DFT results

F7PbSb in P-1; HISS; calculated smallest valence-to-conduction band gap at the same k-point 6.308 eV; direction-averaged hole mass m_h (harmonic mean) 2.931 m_e
CdHg2S2Se in R3m; HSE12s; calculated smallest valence-to-conduction band gap at the same k-point 0.728 eV
CsNaPdSi2 in P-6m2; HSE06; calculated smallest valence-to-conduction band gap at the same k-point 1.083 eV; direction-averaged hole mass m_h (harmonic mean) 0.461 m_e
AgAlMg2Te4 in I-42m; r2SCAN+rVV10; calculated smallest valence-to-conduction band gap at the same k-point 2.298 eV
Cl6SnZn in R-3, +3% biaxial strain in the (0001) plane; HSE06; calculated smallest valence-to-conduction band gap at the same k-point 3.075 eV; strain energy 3.814 meV/atom; ⟨σ_∥⟩ (tension positive) 0.997 GPa
Mn2SnSe4 in I-42m, on the lattice of Mn2GeSe4; HSE06; calculated smallest valence-to-conduction band gap at the same k-point 1.735 eV; maximum local spin moment 4.313 μB
AlIn6P7 in R3m; GW (G0W0@r2SCAN); calculated smallest valence-to-conduction band gap at the same k-point 1.586 eV
CFI3 in Pnma, at 1.5 GPa; r2SCAN0; calculated smallest valence-to-conduction band gap at the same k-point 3.599 eV
moganite (O2Si) in C2/c, -1.6% biaxial strain in the (010) plane; PBEsol; calculated smallest valence-to-conduction band gap at the same k-point 5.927 eV [experiment: unstrained O2Si (P42/mnm): optical gap = 8.75 eV (single crystal, 290 K, optical absorption threshold)]
In6S7 in P21/m, +1.6% uniaxial strain along [010]; LDA; calculated smallest valence-to-conduction band gap at the same k-point 0.225 eV [experiment: unstrained In6S7 (P21/m): band gap = 0.93 eV (optical band-edge spectroscopy)]
Cs3I2ORb in Immm, +2% biaxial strain in the (001) plane; r²SCAN; calculated smallest valence-to-conduction band gap at the same k-point 1.290 eV
AlAsGa6Sb6 in Imm2; HISS; calculated smallest valence-to-conduction band gap at the same k-point 1.367 eV; direction-averaged hole mass m_h (harmonic mean) 0.207 m_e
Mg2S5Se3Zn6 in P3m1; SCAN; calculated smallest valence-to-conduction band gap at the same k-point 2.035 eV
ScGe2SbTe5 in P3m1, -2% biaxial strain in the (0001) plane; M11; calculated smallest valence-to-conduction band gap at the same k-point 3.757 eV
BaFSbTe2 in C2/m; HSE06+D3(BJ); calculated smallest valence-to-conduction band gap at the same k-point 0.578 eV
Mg4S5Zn in R3m, on the lattice of Mg4ZnSe5; HSE06; calculated smallest valence-to-conduction band gap at the same k-point 3.245 eV